{"formula": "As2 Cs2 Cu1 K1 Rb2", "sg": "R-3m", "case": "cell parameters taken from Cs2Rb2KCuSb2", "xc": "HSE", "theoretical Eg (direct) [eV]": 0.756, "hole conductivity effective mass (directional harmonic mean) [mₑ]": 1.833}
{"formula": "Ge1 Se3", "sg": "P2_1/m", "xc": "HSE", "remark": "doubtful", "theoretical band gap [eV]": 0.24, "lab value": "Ge1 Se3 (amorphous): optical gap = 2.09 eV (film, PECVD, as-deposited, contains hydrogen, Tauc plot)"}
{"formula": "Ba1 Rh3 Sn2", "sg": "P6/mmm", "xc": "PET-OMAD-S (machine-learned potential)", "average volume per atom [Å^3/atom]": 20.6}
{"formula": "C9H5N", "sg": "P-1", "case": "at a pressure of 1.5 GPa", "xc": "HSE06+D3(BJ)", "remark": "doubtful", "hole conductivity effective mass (directional harmonic mean) [mₑ]": 3.471}
{"formula": "Sr2Mg5Si3", "sg": "P4mm", "xc": "r²SCAN+D4", "theoretical band gap [eV]": 0.00}
{"formula": "Ag2 Ba1 Cu1 F8", "sg": "I-4", "case": "at a pressure of 15 GPa", "xc": "r²SCAN", "magnetic moment per atom [μ_B/atom]": 0.08}
{"formula": "Cd4 Fe5 Mn1", "sg": "P4/mmm", "xc": "LDA", "elastic constant C13 [GPa]": 137.7, "elastic constant C33 [GPa]": 181.2, "elastic constant C44 [GPa]": 91.45, "maximum local spin moment [μB]": 2.486, "MAE per atom (> 0 for easy axis) [meV atom⁻¹]": 0.039, "Ku [MJ/m³]": 0.465}
{"formula": "Cl6 Li2 Te1", "sg": "P-31m", "case": "ordered, space group P-31m, 67% unlike pairs", "xc": "r²SCAN", "theoretical band gap [eV]": 2.93}
{"formula": "Hf2 S2 Se4 Sn1", "sg": "P3m1", "case": "at a pressure of 1 GPa", "xc": "LDA", "remark": "doubtful: the gap is so narrow that the bands may be inverted", "effective mass of electrons [mₑ]": 0.40}
{"formula": "Co2 Cu1 O5 Zn2", "sg": "Amm2", "xc": "GGA-PBEsol", "density of states N(E) averaged over approximately EF ± 0.2 eV [states/eV per atom]": 0.627, "spin polarisation in the vicinity of the Fermi level [%]": -62.77, "maximum local spin moment [μB]": 1.603}
{"formula": "Ni3 Pu1", "sg": "R-3m", "xc": "GGA-PBEsol", "remark": "doubtful", "density of states N(E) averaged over approximately EF ± 0.4 eV [states/eV per atom]": 2.133}
{"formula": "Cu1 Lu2 O6 Sc1", "sg": "P-1", "xc": "r²SCAN", "theoretical Eg (direct) [eV]": 0.993}
{"formula": "CaNiSn", "sg": "P4/nmm", "case": "+1% uniaxial strain along [001]", "xc": "r²SCAN", "average lateral strain [%]": -0.215}
{"formula": "Hf1 Mn4 Ti6 Zr1", "sg": "I4/mmm", "case": "at a pressure of 10 GPa", "xc": "r²SCAN", "unit-cell edge length a [Å]": 4.187, "cell length c [Å]": 19.72, "calculated density [g/cm³]": 7.462, "mean nearest-neighbour distance [Å]": 2.570, "minimum first-shell coordination distance d_min of Mn [Å]": 2.472, "longest Mn–neighbour distance in the first coordination sphere [Å]": 2.571}
{"formula": "Ni2CuSn4", "sg": "R-3m", "case": "+1% biaxial strain in the (0001) plane", "xc": "GGA-PBEsol", "average volume per atom [Å^3/atom]": 18.6}
{"formula": "C4 Hf2 V1 W1", "sg": "C2/m", "case": "cell parameters taken from Hf2NbWC4", "xc": "LAK", "theoretical band gap [eV]": 0.00}
{"formula": "F14 In2 Lu1 Sc3", "sg": "Imm2", "xc": "HSE", "photon energy at which the absorption coefficient reaches 10 μm⁻¹ [eV]": 5.796, "power reflection coefficient at 589 nm [%]": 5.994, "index of refraction n for 589 nm light": 1.648, "extinction coefficient κ (λ = 589 nm)": 0.000, "index of refraction n for 193 nm light": 2.171, "extinction coefficient κ (λ = 193 nm)": 0.752}
{"formula": "C2 Cr3 N3 Ta2", "sg": "P3m1", "case": "-1.5% equibiaxial strain in (0001)", "xc": "SCAN+rVV10", "density of states N(E) averaged over approximately EF ± 0.2 eV [states/eV per atom]": 0.223, "ΔE vs. the undeformed cell [meV atom⁻¹]": 10.34, "average in-plane normal stress (+ tensile, − compressive) [GPa]": -11.85}
{"formula": "As1 Au1 Sr1", "sg": "P-6m2", "xc": "RPA@r²SCAN", "E_form [eV/atom]": -0.95}
{"formula": "Hf2 N3 Sc1", "sg": "P-3m1", "xc": "GGA-PBEsol", "remark": "without LO-TO splitting", "highest phonon wavenumber at q = 0 (without LO–TO splitting) [1/cm]": 541}
{"formula": "C3 Ta2 Zr2", "sg": "C2/m", "case": "at a pressure of 3 GPa", "xc": "vdW-DF-cx", "density of states N(E) averaged over approximately EF ± 0.2 eV [states/eV per atom]": 0.289}
{"formula": "C4 N5 S3", "sg": "P-1", "case": "+2% equibiaxial strain in (100)", "xc": "r²SCAN+D3(BJ)", "unit-cell edge length a [Å]": 4.082, "cell length b [Å]": 8.572, "cell length c [Å]": 10.11, "calculated density [g/cm³]": 2.144, "mean nearest-neighbour distance [Å]": 1.428, "minimum first-shell coordination distance d_min of S [Å]": 1.619, "lab value": "C4 N5 S3 (P-1): a = 4.446, b = 8.407, c = 9.671 Å (single crystal, 293 K, single-crystal X-ray diffraction, on the paper's own axes)"}
{"formula": "Al1 Ga3 O8 Zn2", "sg": "R-3m", "case": "under +3.6% shear between [1-100] and [0001]", "xc": "mBJ", "remark": "doubtful", "hole conductivity effective mass (directional harmonic mean) [mₑ]": 2.027}
{"formula": "Ce1 In3 Lu2", "sg": "P4/mmm", "xc": "LDA", "density of states N(E) averaged over approximately EF ± 0.2 eV [states/eV per atom]": 1.652, "spin polarisation in the vicinity of the Fermi level [%]": 36.32, "maximum local spin moment [μB]": 0.502}
{"formula": "Ag1 Bi2 Hg1 Sr2", "sg": "P3m1", "case": "+0.75% equibiaxial strain in (0001)", "xc": "LDA", "density of states N(E) averaged over approximately EF ± 0.4 eV [states/eV per atom]": 0.276}
{"formula": "Co1 Ni1", "sg": "Pmma", "xc": "r²SCAN", "average volume per atom [Å^3/atom]": 10.6}
{"formula": "Al1 Fe1 O3", "sg": "R-3c", "xc": "r²SCAN", "average volume per atom [Å^3/atom]": 10.2, "lab value": "Al1 Fe1 O3 (Pna21): volume = 9.85 Å³/atom (298 K, diffraction)"}
{"formula": "Li7 Nb12 S24", "sg": "P-1", "xc": "r²SCAN", "average volume per atom [Å^3/atom]": 17.8}
{"formula": "Ca1 Ga1 Pb1 Pt2", "sg": "P4/nmm", "xc": "SCAN", "E_form [eV/atom]": -0.73}
{"formula": "La2NiSnO6", "sg": "P4/mmm", "case": "at 4.5 GPa", "xc": "r²SCAN", "magnetic moment per atom [μ_B/atom]": 0.20}
{"formula": "Sc4ZnC2Pb", "sg": "P-6m2", "xc": "PET-OMAD-S (machine-learned potential)", "elastic constant C44 [GPa]": 28.83, "Poisson's ratio νH in the Hill approximation": 0.275, "polycrystalline longitudinal elastic wave velocity vl [km/s]": 4.821, "vt (polycrystal) [km/s]": 2.688, "Debye temperature from elastic wave velocities [K]": 343.1}
{"formula": "gamma-ZrH", "case": "+1.6% (001) biaxial strain, out-of-plane dimension fixed", "xc": "rSCAN", "ΔE vs. the undeformed cell [meV atom⁻¹]": 4.941, "average in-plane normal stress (+ tensile, − compressive) [GPa]": 3.914}